Ga$_{5}$NAs$_{4}$ [Imm2, #44] by LDA -> calculated E$_{g}$ 0.0 eV
WC-type VC by r2SCAN -> longitudinal acoustic velocity (polycrystalline average) 9.442 km s⁻¹, v$_{t}$ (polycrystal) 5.340 km s⁻¹, Debye temperature derived from elastic moduli 842.0 K
CuCN [P6mm, #183], in the AuCN lattice by r2SCAN -> effective mass of electrons 0.49 m_e
ZnIn$_{2}$PbAs$_{4}$ [I$\bar{4}$2m, #121] by SG4 -> E$_{form}$ 0.0 eV/atom
Fe2B3 [Cmcm] by SCAN+rVV10 -> magnetization M 0.8 μ_B/atom
NbRh$_{2}$ [Fd$\bar{3}$m, #227], in the NbCo$_{2}$ lattice by PET-OMat-S (machine-learned potential) -> B$_{0}$ 597 GPa
Mn$_{2}$Fe$_{3}$Pt$_{3}$ [R3m, #160], external pressure of 12 GPa by PBEsol (remark: doubtful: the cells may be in different spin or electronic states, so their differences needn't come from the stated change) -> mean atomic volume 12 Å³/atom
SrCu$_{2}$O$_{3}$ [Cmmm, #65], uniaxial strain ε = -3% along [001] by r2SCAN -> density of states within about 0.2 eV of the Fermi energy 0.311 states/eV per atom, energy relative to the unstrained structure 4.513 meV per atom, σ (uniaxial, tension positive) -3.258 GPa
Mg$_{4}$SiGe$_{3}$P$_{2}$As$_{6}$ [P1, #1], uniaxial strain ∥ [001]: +1.5%, transverse dimensions constant by r2SCAN -> hole effective mass (harmonic mean over directions) 0.244 m_e, energy relative to the unstrained structure 1.735 meV per atom, σ (uniaxial, tension positive) 1.617 GPa
InVO$_{4}$ [I4$_{1}$/a, #88], in the ScVO$_{4}$ lattice by SCAN+rVV10 (remark: doubtful) -> hole effective mass (harmonic mean over directions) 1.917 m_e
SnSi3 [P3m1] by LAK (remark: doubtful: the gap is so narrow that the bands may be crossed or inverted) -> calculated E$_{g}$ 0.1 eV
Cr$_{2}$PtPdNi$_{2}$ [P4/mmm, #123] by PBEsol (remark: not the ground state; doubtful) -> B$_{0}$ 256 GPa
HfAuGeSi [P4/nmm, #129] by r²SCAN+rVV10 -> density of states within about 0.2 eV of the Fermi energy 0.392 states/eV per atom
CoPdNi$_{2}$Si$_{4}$ [Pm, #6] by LDA -> density of states within about 0.2 eV of the Fermi energy 0.266 states/eV per atom
NbCr3C4 [Pm-3m], -1% biaxial strain in the (001) plane by PET-OMat-S (machine-learned potential) -> energy relative to the unstrained structure 2.629 meV per atom, mean in-plane stress (negative in compression) -4.554 GPa
Cd6SnS3Se4 [Cm], -1% biaxial strain in the (001) plane by PET-OMAD-S (machine-learned potential) -> mean atomic volume 21 Å³/atom
wolframite-type ZnWO$_{4}$, biaxially strained by -2% in the (010) plane by PET-MAD-S 1.6+D3(BJ) (machine-learned potential) -> mean atomic volume 11 Å³/atom [measured: unstrained ZnWO4 (P2/c): volume 11.03 Å³/atom (diffraction)]
Hf$_{3}$NbCN$_{2}$ [Imm2, #44] by PET-OMAD-S (machine-learned potential) -> polycrystalline shear modulus in the Voigt-Reuss-Hill approximation 124.3 GPa, E$_{VRH}$ 312.5 GPa, isotropic Poisson ratio (VRH) 0.257, longitudinal acoustic velocity (polycrystalline average) 5.562 km s⁻¹, v$_{t}$ (polycrystal) 3.181 km s⁻¹, Debye temperature derived from elastic moduli 448.6 K
MgCd$_{4}$S$_{3}$Te$_{2}$ [R3m, #160], in the MgZn$_{4}$S$_{3}$Te$_{2}$ lattice by HSE06 -> calculated min. direct gap 1.212 eV
SrCuSeF [P4/nmm] by GW (G0W0@r²SCAN) -> calculated min. direct gap 2.429 eV [measured: SrCuSeF (P4/nmm): band gap 2.8 eV (film, UV-vis-NIR optical transmission)]
Fe$_{2}$CoPd$_{3}$ [P2/m, #10] by PET-OMat-S (machine-learned potential) -> mean atomic volume 14 Å³/atom
La$_{2}$YCu$_{3}$O$_{6}$ [C2/m, #12] by PBEsol -> calculated E$_{g}$ 2.5 eV
LiBaCoH$_{6}$ [F$\bar{4}$3m, #216] by PBEsol -> ε(0) 39
C6H2F4 [P21/c], at 2 GPa by rVV10 -> mean atomic volume 10 Å³/atom [measured: C6H2F4 (P21/c) at ambient pressure: volume 11.81 Å³/atom (173 K, diffraction)]
SrRu$_{2}$O$_{6}$ [P$\bar{3}$1m, #162], biaxially strained by +1.5% in the (11$\bar{2}$0) plane by r2SCAN -> mean atomic volume 14 Å³/atom
alpha-CdP$_{2}$ by PBEsol -> hole effective mass (harmonic mean over directions) 0.537 m_e
ScPdCu$_{3}$Ni [R3m, #160], biaxially strained by +1.5% in the (0001) plane by LDA -> calculated E$_{g}$ 0.0 eV
ScAgS$_{2}$O$_{8}$ [C2/m, #12] by TPSS (remark: doubtful: it includes the strain energy of another functional's geometry) -> E$_{form}$ -1.7 eV/atom
Li$_{2}$FeBr$_{5}$ [Cm, #8] by PBEsol -> E$_{form}$ -1.1 eV/atom
HfGeO$_{4}$ [I4$_{1}$/a, #88] by HSE06 -> mean atomic volume 10 Å³/atom [measured: volume 10.34 Å³/atom (diffraction)]
Cs$_{2}$CuBrCl$_{6}$ [I4/mmm, #139], under +3% shear between [001] and [100] by HSE06 -> effective mass of electrons 0.64 m_e
CuSn$_{2}$As$_{3}$ [Cc, #9], under +4.5% shear between [100] and [010] by HSEsol (remark: doubtful: the k-points may have missed a band edge, or a crossing of bands) -> calculated min. direct gap 0.188 eV